DFT results

formula	symmetry	case	functional	remark	result	measured
ordered GaTe$_{0.5}$Se$_{0.5}$	P$\bar{6}$m2	-	revPBE+D3(BJ)	-	calculated band gap 0.2 eV	GaTe0.5Se0.5 (alloy, monoclinic, C2/m): band gap 1.8 eV (nanostructure, photoluminescence)
ordered AlAs$_{0.75}$P$_{0.25}$	P$\bar{4}$3m	-	PBE	-	formation energy -0.5 eV per atom	-
lithium cobalt fluoride (LiCoF$_{4}$)	P2$_{1}$/c	(010) surface, film 7.2 angstroms in thickness	r2SCAN	not the ground state	VBM depth below vacuum 8.2 eV	-
cubic K$_{2}$PtBr$_{6}$	Fm$\bar{3}$m	(111) surface, film 12.2 angstroms in thickness	HSE06@PBE	-	calculated band gap 2.3 eV	-
PVO$_{4}$	I$\bar{4}$	(100) surface, film 7.9 angstroms in thickness	PET-OMat-S (machine-learned potential)	-	surface energy σ 0.7 J m⁻²	-
ordered W$_{0.5}$Mo$_{0.5}$S$_{0.75}$Se$_{1.25}$	P3m1	chromium at the tungsten position (Cr$_{W}$) (site 2 of 2), 12.5% Cr doping	rVV10	doubtful	a 3.295 Å; c-axis lattice parameter 25.72 Å; ⟨d⟩ from the doped site to its 6 NNs 2.440 Å; relative change in volume per atom -0.458 %	-
Al2PO5	P-1	-	PBEsol	-	formation energy -2.6 eV per atom	-
theta-TaN	P-6m2	(11-20) surface, 4.4 Å film	PBE	-	DOS near E$_{F}$ (about ±0.2 eV) 1.048 states/eV per atom	-
ordered Cd$_{0.25}$Zn$_{0.75}$O	P3m1	(11$\bar{2}$0) surface, film 6.7 angstroms in thickness	PET-OMAD-S (machine-learned potential)	-	surface energy σ 0.9 J m⁻²	-
Ga$_{2}$NAs	R3m	(11$\bar{2}$0) surface, film 7.1 angstroms in thickness	PBEsol	-	VBM depth below vacuum 4.9 eV	-
Ga$_{3}$TeSe$_{2}$	-	freestanding sheet	HSE06@PBE	-	E$_{vac}$ − E$_{CBM}$ 3.6 eV	-
CdGa$_{4}$As$_{4}$Se	R3m	(11$\bar{2}$0) surface, film 8.2 angstroms in thickness	PBE	-	average nearest-neighbour interatomic distance 2.478 Å; separation of the film's two opposite outermost atomic planes 6.976 Å; shortest interatomic distance 2.411 Å	-
ordered Hf$_{0.5}$Ti$_{0.5}$Ge	Amm2	(010) surface, film 7.5 angstroms in thickness	LDA	-	DOS near E$_{F}$ (about ±0.2 eV) 0.747 states/eV per atom	-
GeSi$_{2}$N$_{4}$	Pm	carbon at the nitrogen position (C$_{N}$) (site 2 of 8), 12.5% C doping	r2SCAN	-	calculated maximum bandgap in the neighbourhood of the Fermi energy 2.114 eV; calculated ε(lowest unoccupied) − ε(highest occupied) 0.000 eV	-
intermetallic MgAu$_{2}$PbSn$_{2}$	R3m	germanium at the tin position (Ge$_{Sn}$) (3-fold site), 7.14% Ge doping	r2SCAN	-	DOS near E$_{F}$ (about ±0.4 eV) 0.378 states/eV per atom	-
Janus SnSSe	P3m1	sheet, 2 layers	r²SCAN+D3(BJ)	doubtful	VBM depth below vacuum 6.2 eV	-
ThCr2Si2-type YIr$_{2}$Si$_{2}$	-	(100) surface, film 8.0 angstroms in thickness	r2SCAN	-	electron work function 4.4 eV	-
rocksalt AlAs	-	(001) surface, film 13.1 angstroms in thickness	PBEsol	-	average nearest-neighbour interatomic distance 2.583 Å; separation of the film's two opposite outermost atomic planes 10.76 Å; shortest interatomic distance 2.542 Å	-
ordered Mg$_{0.5}$Cd$_{0.25}$Zn$_{0.25}$O	P4mm	(110) surface, film 8.9 angstroms in thickness	PBE	-	average nearest-neighbour interatomic distance 2.100 Å; separation of the film's two opposite outermost atomic planes 7.196 Å; shortest interatomic distance 2.007 Å	-
α-Li$_{3}$N	-	manganese at the lithium position (Mn$_{Li}$) (2-fold site), +1% biaxial strain in the (0001) plane, 1/24 doping	HSE06	-	calculated maximum bandgap in the neighbourhood of the Fermi energy 0.982 eV; calculated ε(lowest unoccupied) − ε(highest occupied) 0.982 eV; net spin magnetic moment per cell 4 μ_B; largest local magnetic moment (spin contribution) 3.795 μ_B	undoped Li3N (P6/mmm): band gap 2.2 eV (300 K)
BiSbSeTe$_{2}$	P2/m	freestanding sheet, 2-layer	r²SCAN+D3(BJ)	-	average nearest-neighbour interatomic distance 2.997 Å; thickness excluding van der Waals radii 17.41 Å; mean layer spacing 10.23 Å	-
CdI2-type GeI$_{2}$	-	freestanding sheet, 4-layer	PBE0@PBE	-	calculated band gap 3.3 eV	bulk GeI2 (P-3m1): band gap 2.59 eV (optical measurement)
η-MgZn2	P63/mmc	(10-10) surface, 4.5 Å film	LDA	-	electron work function 3.4 eV	-
MoP2	Cmc21	(010) surface, 11.1 Å film	PBEsol	-	surface energy σ 1.6 J m⁻²	-
rock-salt ScN	Fm-3m	(001) surface, 11.3 Å film	LDA	-	electron work function 3.8 eV	-
ordered NaGaSi$_{0.5}$Ge$_{1.5}$O$_{6}$	P1	-	MACE-MPA-0 (machine-learned potential)	-	B$_{0}$ 97 GPa	-
indium telluride (InTe)	-	cadmium at the indium position (Cd$_{In}$) in a sheet, 1 of 18 replaced	PBEsol	-	calculated maximum bandgap in the neighbourhood of the Fermi energy 1.216 eV; calculated ε(lowest unoccupied) − ε(highest occupied) 0.000 eV	-
CdMgZn2Se2Te2	Cmm2	neutral Mg-on-Zn antisite, 32-atom cell, from the pure elements	PBE	-	E$_{f}$ -1.0 eV	-
intermetallic NbWAl$_{6}$	P4/mmm	zinc at the aluminum position (Zn$_{Al}$) (next to 8 Al and 4 W), 8.33% Zn doping	WC	-	DOS near E$_{F}$ (about ±0.4 eV) 0.333 states/eV per atom	-
lithium gallium oxide (LiGaO$_{2}$)	I4$_{1}$/amd	(001) surface, film 8.5 angstroms in thickness	HSE06	-	E$_{vac}$ − E$_{CBM}$ 3.6 eV	-
ordered Sn$_{0.2}$Ge$_{0.8}$Se$_{0.2}$Te$_{0.8}$	R3m	(11$\bar{2}$0) surface, film 8.4 angstroms in thickness	PBEsol	-	surface energy σ 0.3 J m⁻²	-
ordered Ba$_{0.2}$Sr$_{0.8}$	R$\bar{3}$m	(10$\bar{1}$1) surface, film 10.9 angstroms in thickness	rev-vdW-DF2	-	surface energy σ 0.4 J m⁻²	-